Ge3PbSi2 in Imm2 was studied in GGA-PBEsol, where its mean atomic volume equals 24.2 Å³ per atom. Measurements on CdTe (wurtzite, P63mc) find a band gap of 1.53 eV (nanostructure, micro-photoluminescence). Within PBE0@PBE, wurtzite CdTe in P63mc is found to have a calculated direct band gap of 2.088 eV. Within GGA-PBEsol, Cs2ZnS2O6 in R-3m is found to have a mean atomic volume of 16.5 Å³ per atom. Within GGA-PBE, a (0 1 0)-oriented surface of AuCuSn2 in Imm2 (5.3 Å thick film) is found to have a vacuum work function of 4.42 eV. NiAs-type VP in P63/mmc was studied in GGA-PBEsol, where its density of states within about 0.2 eV of the Fermi energy equals 0.600 states/eV per atom. Within PET-OMat-S (machine-learned potential), the (100) surface of CoNi2Si6 in I4/mmm (7.6 Å film) is found to have a specific surface energy of 1.38 J m⁻². A (1 0 0)-oriented surface of InN4Sc2Y in I-4m2 (6.9 Å thick film) was studied in r²SCAN, where its valence band maximum below the vacuum level equals 3.80 eV. AlGa2InO6 in R3 was studied in GGA-PBEsol, where its enthalpy of formation equals -2.13 eV per atom. AlIn2Ga3As6 in Cm was studied in r²SCAN, where its mixing energy relative to InGaAs2 and AlGaAs2 in the Cm structure equals 9.079 meV per atom. Measurements on HfN (Fm-3m) find a work function of 3.7 eV. Within GGA-PBE, a (1 1 0)-oriented surface of rock salt HfN (19.3 Å thick film) is found to have a vacuum work function of 3.66 eV. A 2D sheet of Bi2Te3-type In2Te3 (3 ML) was studied in LDA, where its vacuum work function equals 5.45 eV. epsilon-CoSi was studied in HSE06, where its calculated band-gap energy equals 0.00 eV. Within PET-MAD-S 1.6+D3(BJ) (machine-learned potential), S(i)⁰ in GaS in R-3m (S-rich case, periodic cell with 28 atoms) is found to have a defect formation energy of 2.00 eV. In the lab, BaSe (cubic, Fm-3m) shows an electron affinity of 0.95 eV (298 K). A (1 1 0)-oriented surface of B1 BaSe (18.9 Å thick film) was studied in GGA-PBE, where its electron affinity χ equals 2.26 eV. Within GGA-PBE, a (100)-cut slab of O2Zr (approx. thickness 9 Å, Ti instead of the outermost Zr) is found to have a valence band maximum below the vacuum level of 6.01 eV. A (0 1 0)-oriented surface of HfO4Zr in P21/m (7.1 Å thick film) was studied in GGA-PBEsol, where its valence band maximum below the vacuum level equals 5.85 eV. Within GGA-PBE, As2O7Si in P63/m is found to have a mean atomic volume of 13.4 Å³ per atom. GeRu2Si in P21 was studied in rSCAN (remark: doubtful: it includes the strain energy of another functional's geometry), where its enthalpy of formation equals -0.44 eV per atom. Within PET-OMat-S (machine-learned potential), a (1 1 0)-oriented surface of B2 AlPd in Pm-3m (6.5 Å thick film) is found to have a specific surface energy of 1.08 J m⁻². Within PBE+D3(BJ)+SOC, hexagonal close-packed Lu is found to have a density of states within about 0.2 eV of the Fermi energy of 1.734 states/eV per atom and an avg. Fermi velocity v_F of 2.784 10⁵ m/s. V(S)⁰ (3-fold site) in S3Sb2 in R-3m (S-rich case, periodic cell with 35 atoms) was studied in PBE+D3(BJ), where its defect formation energy equals 1.55 eV. As(S) in Cu2O5S2Sc2Sr3 in I4/mmm (1 in every 4 substituted) was studied in TPSS (remark: doubtful: it includes the strain energy of another functional's geometry), where its substitution energy equals 1.48 eV. A (1 0 0)-oriented surface of GaMnNi2 in I4/mmm (7.5 Å thick film) was studied in r²SCAN, where its vacuum work function equals 4.46 eV. Within GGA-PBEsol, the (001) surface of Ni3Al4 in C2/m (4.5 Å film) is found to have a vacuum work function of 4.51 eV.